DFT (r2SCAN) gives AlGa4N2As3 [R3m] a cell volume per atom of 17.7 Å3/atom. PET-OMAD-S (machine-learned potential) gives Ti4CN3 [Cmmm] (uniaxially strained by +0.8% along [010]) a cell volume per atom of 9.5 Å3/atom. DFT (PBEsol) gives CoNb7 [Im-3m] a magnetic moment per atom of 0.03 Bohr magnetons per atom. DFT (PBEsol) predicts that ZnN6 [C2] (+2.4% biaxial (010) strain at constant perpendicular cell length) has a directional harmonic mean hole mass ⟨1/mh*⟩⁻¹ of 1.973 mₑ, a strain energy per atom of 1.090 meV atom⁻¹ and a mean biaxial stress (tension positive) of 0.875 GPa. vdW-DF3-opt2 predicts that C6H10N4O [P-1] (at 1 GPa) (remark: doubtful) has a directional harmonic mean hole mass ⟨1/mh*⟩⁻¹ of 4.308 mₑ. DFT-LDA predicts that Ga2Te3 [I41md] has a directional harmonic mean hole mass ⟨1/mh*⟩⁻¹ of 0.276 mₑ. In the lab, Ga2Te3 (α, cubic, F-43m) shows a hole mass of 0.23 m_e. hybrid DFT (HSE06) gives Al4InN2As3 [I-4m2] a Debye temperature from elastic constants of 412.7 K. DFT (PBEsol) gives Cd2Sn2HgTe5 [P-1] (P-1 order with 56% unlike pairs) a mean density of states in a window of roughly ±0.4 eV centred on EF of 0.277 states/eV per atom and an energy relative to the ordered C2/m structure of -0.504 meV atom⁻¹. rev-vdW-DF2 gives BiZn [Pmma] a calculated band gap Eg of 0.00 eV. DFT (r2SCAN) gives Ag3Co4 [R-3m] a formation enthalpy of 0.29 eV/atom. DFT (r2SCAN) gives Pb2Cu2Mg3P4 [P-3m1] a mean density of states in a window of roughly ±0.4 eV centred on EF of 0.146 states/eV per atom. DFT (PBEsol) predicts that SnZnS [P3m1] has a mean density of states in a window of roughly ±0.2 eV centred on EF of 0.334 states/eV per atom and an average vF of 8.458 10⁵ m/s. DFT-LDA predicts that SnMgLi2Te4 [I-4] has a cell volume per atom of 31.4 Å3/atom. DFT (r2SCAN) gives ZrTe [P-6m2] (-3% uniaxial strain along [1-100]) a cell volume per atom of 24.0 Å3/atom. In experiments on unstrained ZrTe (P-6m2), the volume is 23.68 Å³/atom (diffraction). LAK predicts that Hf3ZrO8 [R-3m] (at 5 GPa) has a calculated band gap Eg of 4.27 eV. DFT (PBEsol) gives Sn6Ge7C3 [Pm] a mean density of states in a window of roughly ±0.4 eV centred on EF of 0.275 states/eV per atom. DFT (PBEsol) predicts that PdPt5Ta4 [P4/mmm] has a formation enthalpy of -0.58 eV/atom. DFT (PBEsol) predicts that K3MnO4 [I-42m] has a magnetic moment per atom of 0.25 Bohr magnetons per atom. vdW-DF2 predicts that Zn3AuPt4 [I4/mmm] has a mean density of states in a window of roughly ±0.2 eV centred on EF of 0.287 states/eV per atom. B3LYP gives YbOCl [R-3m] (uniaxially strained by -3% along [11-20]) (remark: 4f levels left out) a calculated band gap Eg of 6.44 eV. DFT (r2SCAN) predicts that Mn3Si [Pm-3n] has a magnetic moment per atom of 1.26 Bohr magnetons per atom. DFT (PBEsol) gives CaSiP2O8 [C2/c] (uniaxially strained by -2.4% along [001]) a strain energy per atom of 2.895 meV atom⁻¹ and a σ (uniaxial, tension positive) of -3.275 GPa. MACE-MPA-0 (machine-learned potential) gives SnMg4O5 [I4] a modulus of rigidity (Hill average) of 51.79 GPa, a VRH-averaged elastic modulus E of 131.6 GPa, an elastic tensor component C11 of 176.3 GPa, an elastic tensor component C12 of 102.0 GPa, an elastic tensor component C13 of 57.07 GPa and an elastic tensor component C33 of 116.0 GPa. DFT (r2SCAN) predicts that Al2GaIn3Sb6 [Pmm2] has a cell volume per atom of 32.1 Å3/atom. DFT (r2SCAN) gives NbMoCu3Al3 [Pmm2] (-2.4% uniaxial strain along [001]) a calculated band gap Eg of 0.00 eV. DFT-LDA predicts that Nb2Hf2C3 [C2/m] has a mean density of states in a window of roughly ±0.2 eV centred on EF of 0.307 states/eV per atom. DFT (r2SCAN) predicts that YPd4Cu2In [R-3m] has a calculated density of 9.706 g cm⁻³, an average nearest-neighbor distance of 2.693 angstrom, a cell length a of 4.482 angstrom, a length of lattice vector c of 22.32 angstrom and an average of the 8 shortest interatomic distances from the In site of 2.707 angstrom. DFT (PBEsol) predicts that La3MgO [Pm-3m] has a mean density of states in a window of roughly ±0.2 eV centred on EF of 0.769 states/eV per atom. PET-OMAD-S+D3(BJ) (machine-learned potential) predicts that C32H16O6 [P21/c] (at 3 GPa) has a lowest optical phonon frequency at Γ (imaginary shown as negative) of 20.70 1/cm. DFT-LDA predicts that Ga4AgPd3Ca2 [P-4m2] (+1% (001) biaxial strain) has a calculated band gap Eg of 0.00 eV. r2SCAN+rVV10 gives CdGeIn2O5 [P3m1] (remark: doubtful: two programs disagree under rev-vdW-DF2) a length of lattice vector c of 12.35 angstrom. hybrid DFT (HSE06) gives Sr4SeTe3 [Cmmm] (uniaxially strained by +1.2% along [100]) a cell length a of 9.442 angstrom, a b lattice parameter of 13.17 angstrom, a length of lattice vector c of 4.634 angstrom, a calculated density of 4.680 g cm⁻³, an average nearest-neighbor distance of 3.264 angstrom and a d_min(Te–first shell) of 3.295 angstrom.